When TiTaSi4 [F222] is calculated with DFT-PBEsol, the atomic volume is 14.1 A^3/atom.

We ran PBE+D3(BJ)+SOC on AlIn2P2As [Cm] (remark: doubtful: it includes the strain energy of another functional's geometry) and found that its excess enthalpy over a mechanical mixture of Cm In3P2As and Cm Al3P2As is 12.63 meV per atom.

When PbCdTe2 [R-3m] is calculated with PET-MAD-S 1.6 (machine-learned potential), the bulk elastic modulus is 43 GPa.

We ran DFT-PBEsol on the defect stannite ZnGa2S4(101) surface (slab thickness = 4.6 Å) and found that its calculated minimum vertical band gap is 2.112 eV.

We ran DFT-PBEsol on Bi incorporated on the Se sublattice (Bi_Se) in ordered ZnS0.5Se0.5 [R3m] (x_Bi = 14.3%) (remark: doubtful: the moment doesn't fit the electron count, so bands are partly filled on this k-mesh) and found that its total spin magnetic moment of the cell is 0.777 Bohr magnetons and its largest atomic spin magnetic moment is 0.188 Bohr magnetons.

We ran DFT-PBE on HfWN2 [P-6] and found that its formation energy per atom is -0.89 eV per atom.

We ran DFT (LDA) on a neutral Al-on-Sc antisite defect (Al_Sc) in ScIn2AlO6 [R3] (pure-element reservoirs, 40-atom supercell) (remark: doubtful: it includes the strain energy of another functional's geometry) and found that its energy of formation is 1.88 eV.

We ran BLYP on the TiAuCu2(110) surface [P4/mmm] (slab thickness = 8.9 Å) and found that its total magnetic moment per atom is 0.11 μB per atom.

When a sheet of brucite H2MgO2 [P-3m1] (1 monolayer) is calculated with HSE06@PBE, the electron affinity is 0.95 eV.

When SiO2 [Pna2_1] is calculated with DFT-r2SCAN, the atomic volume is 14.7 A^3/atom. Experimentally, SiO2 (P3121) has a volume of 12.58 Å³/atom (diffraction).

We ran HSEsol on the NbP(110) surface [I4_1md] (slab thickness = 4.7 Å) (remark: doubtful) and found that its E_vac − E_F is 4.61 eV.

When Te incorporated on the As sublattice (Te_As) in zincblende GaAs [F-43m] (1/16 substitution) is calculated with DFT-PBE, the a is 5.821 Å, the doped-site bond distance d_avg, averaged over the 4 nearest neighbours is 2.737 Å and the ΔV_atom/V_atom is 2.826 %.